First-principles data

Calculations on ordered In₀.₅Ga₀.₅P (space group P3m1) with DFT (PBE) yield a calculated smallest direct gap of 0.684 eV. Measurements on In0.5Ga0.5P (alloy, F-43m) find a band gap of 1.9 eV (298 K, direct, random alloy (disordered Ga/In)).
With PBE0@PBE, we obtain for AgLaSTe (space group P2₁/c) (biaxial ε∥ = -0.8%, (010) plane) a calculated smallest direct gap of 2.099 eV.
With r2SCAN+D3(BJ), we obtain for AlB2N3 (space group R32) a calculated smallest direct gap of 1.765 eV.
Calculations on GeBi₃SbS₇ (space group P3m1) with HSE06@PBE yield a calculated smallest direct gap of 0.968 eV.
Calculations on YSc₂AlN₄ (yttrium scandium aluminum nitride) (space group Cm) with DFT (PBEsol) yield a calculated smallest direct gap of 0.605 eV.
With HSE06@PBE, we obtain for β-quartz SiO₂ (-4.5% [11̄00] uniaxial strain) a calculated smallest direct gap of 7.508 eV. When unstrained SiO2 (P42/mnm) is measured, the optical gap is 8.75 eV (single crystal, 290 K, optical absorption threshold).
With WC, we obtain for tetragonal BiOI (space group P4/nmm) (+1.6% biaxial strain in the (001) plane, other dimensions held) a calculated smallest direct gap of 1.607 eV. As measured, unstrained BiOI (P4/nmm) has a smallest direct gap of 1.94 eV (298 K, optical absorption).
With GW (G0W0@PBE), we obtain for Ga2PAs (space group P-4m2) (on the lattice of Al2PAs) a calculated smallest direct gap of 1.792 eV. Experimentally, GaP0.5As0.5 (alloy, F-43m) has a smallest direct gap of 2.04 eV (polycrystal, 1e+17 carriers per cm³, 300 K, electroreflectance).
With DFT (PBE), we obtain for Pb2ZrTiO6 (space group P4/mmm) a calculated smallest direct gap of 1.707 eV.
With MS2, we obtain for ceria (CeO₂) (space group Fm3̄m) (+2% biaxial strain parallel to (111), zero out-of-plane strain) a calculated smallest direct gap of 2.155 eV. Experiment gives unstrained CeO2 (fluorite, Fm-3m) a smallest direct gap of 3.37 eV (powder, diffuse reflectance).
Calculations on Mg₄Ta₂S₉ (magnesium tantalum sulfide) (space group P3̄c1) with HSE06@PBE yield a calculated smallest direct gap of 2.088 eV.
Calculations on ordered Zr₀.₅Ti₀.₅O₂ (space group Cmmm) (biaxial ε∥ = +3.6%, (001) plane) with mBJ yield a calculated smallest direct gap of 3.107 eV. Experiment gives unstrained Zr0.5Ti0.5O2 (alloy, Pbcn) a band gap of 3.65 eV (diffuse reflectance at room temperature).
Calculations on 2H-CuInO2 (space group P63/mmc) with WC yield a calculated smallest direct gap of 0.691 eV.
With HSE06+D3(BJ)-ATM, we obtain for ScGa₂Al₃N₆ (scandium gallium aluminum nitride) (space group Cm) a calculated smallest direct gap of 4.382 eV.
Calculations on HfZrTi₂O₈ (hafnium zirconium titanium oxide) (space group Pmm2) with BLYP yield a calculated smallest direct gap of 2.416 eV.
With HSE06@PBE, we obtain for PbGa₂O₄ (lead gallium oxide) (space group Ama2) a calculated smallest direct gap of 4.774 eV.